Simulation summary

With DFT-HSE06, we obtain for In3AuMg12 (space group P4/mmm) a density of states within about 0.4 eV of the Fermi level of 0.377 states/eV per atom.
With DFT-HSE06, we obtain for the (001) surface of ScVO3 (space group Pnma) (10.0 Å film) a net magnetic moment of 0.4 μB per atom.
With WC, we obtain for the (100) surface of Pt5Ag (space group Cmmm) (7.9 Å film) (remark: doubtful: it includes the strain energy of another functional's geometry) a surface energy of 2.0 J/m².
With DFT-PBEsol, we obtain for In substituting for Mg (site 2 of 2) in Ba5CaMg4 (space group P4/mmm) (1 in 16) a substitution energy of -0.9 eV.
With DFT-HSE06, we obtain for Bi at the Sn position in Sn2Zn3CuPt (space group P6_3/mmc) (1 in 12) a density of states within about 0.4 eV of the Fermi level of 0.222 states/eV per atom.
Calculations on a (101)-oriented slab of Ag2AuMg3 (about 9 Å thick ({310} on the underlying cubic axes), with Li for the outermost Ag) with DFT-PBEsol yield a density of states within about 0.2 eV of the Fermi level of 0.407 states/eV per atom.
Calculations on TaZrSe4 (space group P-3m1) with vdW-DF3-opt1 yield a density of states within about 0.4 eV of the Fermi level of 0.384 states/eV per atom.
Calculations on Nb at the Ta position in Co3Ta (space group I4/mmm) (1 in 8) with DFT-r2SCAN yield a density of states within about 0.4 eV of the Fermi level of 0.870 states/eV per atom, a spin polarisation near the Fermi level of -64.66 %, a net spin moment of the cell of 23.16 μB and a largest spin moment on one atom of 1.265 μB.
Calculations on Mg substituting for In in InGa2AlAs4 (space group P-42m) (1 in 4) with DFT-HSE06 (remark: doubtful: it includes the strain energy of another functional's geometry) yield a substitution energy of 0.5 eV.
Calculations on Y2HfRh2 (space group P4/mbm) with vdW-DF-cx yield a density of states within about 0.2 eV of the Fermi level of 0.737 states/eV per atom.
With PBEsol+U, we obtain for AlDy (110) (space group Pm-3m) (10.1 Å film) (remark: doubtful: the cells may be in different spin or electronic states, so their differences needn't come from the stated change) a density of states within about 0.2 eV of the Fermi level of 0.613 states/eV per atom, a spin polarisation near the Fermi level of 29.01 % and a largest spin moment on one atom of 5.040 μB.
As measured, undoped V2Mg3O8 (Cmce) has an optical gap of 3.85 eV (fundamental absorption boundary, optical absorption). With TASK, we obtain for Sn at the vanadium position in V2Mg3O8 (space group R-3m) (1 in 4) a calculated widest gap near the Fermi level of 3.513 eV and a calculated gap between filled and empty levels of 0.000 eV.
Calculations on GaAu2Y3 (space group P4/mmm) with DFT-r2SCAN yield a density of states within about 0.2 eV of the Fermi level of 0.527 states/eV per atom.
With HISS, we obtain for Ga2Co3Fe (101) (space group P4/mmm) (10.8 Å film) a density of states within about 0.2 eV of the Fermi level of 0.272 states/eV per atom, a spin polarisation near the Fermi level of -5.79 % and a largest spin moment on one atom of 3.454 μB.
With DD-r²SCANH, we obtain for Fr2NiH2F2 (space group Fmmm) a calculated band gap of 5.3 eV.
Calculations on a neutral Ta vacancy in LiBa4Ta3O12 (space group Im-3m) (40-atom cell) with HISS (remark: doubtful) yield a calculated widest gap near the Fermi level of 2.644 eV.
Calculations on neutral F at an interstitial site in SnZnO3 (space group R32) (40-atom cell, from the pure elements) with DFT-r2SCAN yield a formation energy of 0.9 eV.
Calculations on Ga at the Hg position (next to 4 Te) in Zn5Hg2Se2Te5 (space group P1) (1 in 4) with DFT-HSE06 (remark: doubtful: it includes the strain energy of another functional's geometry) yield a substitution energy of 0.6 eV.
With r²SCAN-L, we obtain for TaLaSi3 (space group P6_3/mmc) (remark: doubtful: it includes the strain energy of another functional's geometry) a formation energy of -0.6 eV per atom.
Calculations on AgCu2Al4 (space group I4mm) with DFT-r2SCAN yield a calculated band gap of 0.0 eV.
With EAM (force field), we obtain for Pt5Mo (space group Cmmm) (remark: without LO-TO splitting) a highest zone-center phonon frequency of 177 cm⁻¹.
With DFT-PBEsol, we obtain for a neutral missing O atom in Fe2CdO4 (space group I4_1/amd) (28-atom cell) (remark: doubtful: the moment doesn't fit the electron count, so bands are partly filled on this k-mesh) a net spin moment of the cell of 2.708 μB and a largest spin moment on one atom of 3.607 μB.
With SevenNet-0+D3(BJ) (machine-learned potential), we obtain for a neutral missing O atom (site 1 of 4) in ordered Sn0.25Si0.75O2 (space group C2) (24-atom cell, from the pure elements) a formation energy of 5.2 eV.
Calculations on a neutral Br vacancy in TlCdSbBr6 (space group P312) (27-atom cell) with CAM-B3LYP yield a calculated widest gap near the Fermi level of 4.588 eV, a calculated gap between filled and empty levels of 4.588 eV, a net spin moment of the cell of 1 μB and a largest spin moment on one atom of 0.594 μB.
With DFT-r2SCAN, we obtain for InAg5Au6 (001) (space group Immm) (12.2 Å film) a surface energy of 1.1 J/m².
Calculations on In2BSb3 (space group I-4m2) with r²SCAN+SOC yield a density of states within about 0.2 eV of the Fermi level of 0.091 states/eV per atom.
In the lab, UPS (P4/nmm) shows a volume of 19.34 Å³/atom (diffraction). With MACE-MPA-0 (machine-learned potential), we obtain for UPS (space group P4/nmm) a volume of 19 Å³ per atom.
Calculations on ZnRh2Ba (space group R-3m) with MACE-MPA-0 (machine-learned potential) yield a volume of 24 Å³ per atom.
With PET-OMat-S (machine-learned potential), we obtain for VZr2Hf2N5 (space group C2/m) a lowest optical phonon at the zone centre (negative if imaginary) of -40.49 cm⁻¹.
With DFT-PBEsol, we obtain for Rh at the Mo position in D019 Co3Mo (1 in 6) a lattice constant a of 5.041 Å, a lattice constant c of 4.033 Å, a mean distance from the doped site to its 12 nearest neighbours of 2.512 Å and a change in volume per atom of 0.142 %.
With DFT (LDA), we obtain for GaCoGe (100) (space group P4/nmm) (3.9 Å film) a density of states within about 0.2 eV of the Fermi level of 1.102 states/eV per atom.
As measured, CeAgAs2 (orthorhombic HfCuSi2 derivative, Pbcm) has an ordered moment of 1 μB (powder, for Ce, neutron diffraction). Calculations on CeAgAs2 (space group P4/nmm) with HSE03 yield a density of states within about 0.2 eV of the Fermi level of 0.284 states/eV per atom, a spin polarisation near the Fermi level of 23.02 % and a largest spin moment on one atom of 0.916 μB.